Simulation summary

TaAl3LaSr3O12 (Cmmm) by DFT-r2SCAN => mean atoms-in-molecules (AIM) charge on Sr 1.62 e, mean atoms-in-molecules (AIM) charge on La 2.16 e, mean atoms-in-molecules (AIM) charge on Al 2.60 e, mean atoms-in-molecules (AIM) charge on Ta 2.98 e, mean atoms-in-molecules (AIM) charge on O -1.48 e
CaAgC2O6 (C2/c) by r2SCAN shifted to the HSE06 gap => RI (long-wavelength limit) 2.25, ε_∞ 5.06, refractive index at a wavelength of 589 nm 2.68, birefringence Δn at long wavelengths 0.832, birefringence value (Δn) at λ = 589 nm 2.343, direct optical absorption onset E_onset at 1 μm⁻¹ 1.50 eV
ScNi5 (Cmmm) by DFT-r2SCAN => mean atomic volume 12 Å^3/atom [observed: ScNi5 (P6/mmm): volume 12.34 Å³/atom (diffraction)]
Tl2PbVCl6 (P-1) by r2SCAN+U+rVV10 => calculated minimum direct energy gap 2.46 eV, calculated band gap in the presence of spin-orbit coupling 1.96 eV
RuNiSb4 (P2/m) by DFT-r2SCAN => E_form -0.2 eV atom⁻¹
PtCa2H4 (Pmmn) by DFT-r2SCAN => energy separation ΔE to the next valence band 0.00 eV
LaCoRhSi2 (I-4m2) by DFT-r2SCAN => mean atoms-in-molecules (AIM) charge on La 1.56 e, mean atoms-in-molecules (AIM) charge on Co -0.30 e, mean atoms-in-molecules (AIM) charge on Rh -1.24 e, mean atoms-in-molecules (AIM) charge on Si -0.01 e
InFe17O24 (Imm2) by r2SCAN+U => zz component of the In electric-field-gradient tensor in its principal axis system -0.26 ×10²¹ V/m², In quadrupolar asymmetry parameter η_Q 0.91, abs(C_Q) for In 4.93 MHz, highest-frequency In NQR line 0.764 MHz
ScK5O4 (Pmmn) by DFT-HSE06 => calculated band gap E_g 3.6 eV
Nb5Ge (Cmmm) by DFT-r2SCAN => modulus of rigidity 49.6 GPa, Young's modulus (Y) 136 GPa, Poisson's ratio σ 0.37, theoretical density 8.51 g/cm^3, bulk modulus (K) 177 GPa, universal elastic anisotropy index 1.3
InPt2Sr8 (C2/m) by DFT-r2SCAN => free-carrier plasma frequency 2.10 eV, r.m.s. Fermi speed 2.79 ×10⁵ m/s, figure of merit ρ_0λ 33.9 ×10⁻¹⁶ Ω m², minimum plasma frequency 1.92 eV, Drude plasma energy (maximum over directions) 2.18 eV, ρλ product along the best axis 31.5 ×10⁻¹⁶ Ω m²
InZn2Pd3 (P4/mmm) by DFT-r2SCAN => theoretical density 10.4 g/cm^3
GaNi4La2Ge3 (P-4m2) by DFT-r2SCAN => number of 5d electrons per lanthanum atom in filled states 2.3, occupied La 5d band center relative to the Fermi level -2.74 eV, number of 4f electrons per lanthanum atom in filled states 0.2, occupied La 4f band center relative to the Fermi level -1.83 eV, number of 3d electrons per nickel atom in filled states 8.9, occupied Ni 3d band center relative to the Fermi level -1.91 eV
CaCu4Al8 (I4/mmm) by DFT-r2SCAN => free-carrier plasma frequency 4.49 eV, r.m.s. Fermi speed 7.43 ×10⁵ m/s, figure of merit ρ_0λ 19.4 ×10⁻¹⁶ Ω m², minimum plasma frequency 4.42 eV, Drude plasma energy (maximum over directions) 4.52 eV, ρλ product along the best axis 19.1 ×10⁻¹⁶ Ω m²
VPbCsBr6 (C2) by r2SCAN+U+rVV10 => magnetic moment 0.2 μB/atom
Mg2CaBr6 (C2/m) by DFT-HSE06 => calculated band gap E_g 5.4 eV
BCl3 (P6_3/m) by DFT-HSE06 => calculated minimum direct energy gap 6.31 eV, calculated band gap in the presence of spin-orbit coupling 5.91 eV
TiO (Pm) by r2SCAN+U => E_form -2.6 eV atom⁻¹ [observed: TiO (phase not stated): formation enthalpy -519.7 kJ/mol, or -2.693 eV/atom (298 K)]
SnBa2Ge3 (Fmmm) by DFT-r2SCAN => mean atomic volume 31 Å^3/atom
AgTeOF3 (P42/n) by r2SCAN shifted to the HSE06 gap => direct optical absorption onset E_onset at 1 μm⁻¹ 4.90 eV, calculated absorption threshold measured from the band-gap energy 0.35 eV, direct optical absorption onset E_onset at 10 μm⁻¹ 5.02 eV, direct absorption coefficient at 589 nm 0.00 per μm, limiting efficiency of a 0.5-micrometre-thick solar cell based on the direct absorption spectrum 0.0 %
P4O7S (P-1) by r2SCAN+rVV10 => B/G ratio 1.65, longitudinal wave velocity 3.01 km s⁻¹, transverse elastic wave velocity v_t 1.74 km s⁻¹, mean acoustic wave velocity 1.93 km s⁻¹, Debye temp. 233 K, κ_ph,min 0.59 W/m·K
In6YLa (P4/mmm) by DFT-r2SCAN => imaginary part of the interband dielectric function at 3 eV 8.2, imaginary part of the interband dielectric function at 5 eV 7.3
Sc2TeS (P63/mmc) by DFT-r2SCAN => zz component of the Sc electric-field-gradient tensor in its principal axis system -0.24 ×10²¹ V/m², Sc quadrupolar asymmetry parameter η_Q 0.00, abs(C_Q) for Sc 1.26 MHz, highest-frequency Sc NQR line 0.270 MHz, zz component of the Te electric-field-gradient tensor in its principal axis system 7.37 ×10²¹ V/m², Te quadrupolar asymmetry parameter η_Q 0.00
C8H10CuNS (R3) by r2SCAN+rVV10 => number of 2p electrons per carbon atom in filled states 2.8, C 2p-band center vs. VBM (occupied states) -6.12 eV, number of 3p electrons per sulfur atom in filled states 4.5, S 3p-band center vs. VBM (occupied states) -3.59 eV
AlCa3N3 (Cmce) by DFT-r2SCAN => 11 component of the elastic stiffness tensor in Voigt notation 176 GPa, 12 component of the elastic stiffness tensor in Voigt notation 72.7 GPa, 13 component of the elastic stiffness tensor in Voigt notation 62.5 GPa, 22 component of the elastic stiffness tensor in Voigt notation 154 GPa, 23 component of the elastic stiffness tensor in Voigt notation 90.4 GPa, 33 component of the elastic stiffness tensor in Voigt notation 193 GPa
Yb4As2O (I4/mmm) by DFT-r2SCAN => percentage of solar radiation absorbed by an opaque slab 66 %, VLT (10 nm film) 64 %, width of the hyperbolic region 0.00 eV, mean interband ε″ (800–2500 nm) 15
Sc4SbTeSe2 (P2/m) by DFT-r2SCAN => zz component of the Sb electric-field-gradient tensor in its principal axis system -0.60 ×10²¹ V/m², Sb quadrupolar asymmetry parameter η_Q 0.23, abs(C_Q) for Sb 7.83 MHz, highest-frequency Sb NQR line 2.32 MHz, zz component of the Te electric-field-gradient tensor in its principal axis system 3.93 ×10²¹ V/m², Te quadrupolar asymmetry parameter η_Q 0.26
TiRb2Sb2 (Ibam) by DFT-HSE06 => calculated band gap E_g 0.7 eV
Ca2CuTe4O10F2 (P-1) by DFT-r2SCAN => NN Te–O separation 1.83 Å, NN Cu–O separation 1.93 Å, NN Te–F separation 2.03 Å, NN Ca–O separation 2.29 Å
Re3Tl2S6 (C2/c) by DFT-HSE06 => calculated minimum direct energy gap 2.01 eV, calculated band gap in the presence of spin-orbit coupling 1.73 eV, calculated smallest direct gap including spin–orbit coupling (SOC) 1.86 eV
ZnAg3Na2 (R-3m) by DFT-r2SCAN => number of 4d electrons per silver atom in filled states 9.9, occupied Ag 4d band center relative to the Fermi level -4.89 eV, number of 3d electrons per zinc atom in filled states 10, occupied Zn 3d band center relative to the Fermi level -7.51 eV
Pd2CoS4 (Imma) by DFT-r2SCAN => modulus of rigidity 34.2 GPa, Young's modulus (Y) 93.8 GPa, Poisson's ratio σ 0.37, theoretical density 5.67 g/cm^3, bulk modulus (K) 120 GPa, universal elastic anisotropy index 0.11